| compound | observed | theory | volume per atom [Å³ per atom] |
|---|---|---|---|
| NiAs-type aluminum arsenide | AlAs (F-43m): volume = 22.67 Å³/atom (diffraction) | r²SCAN | 18 |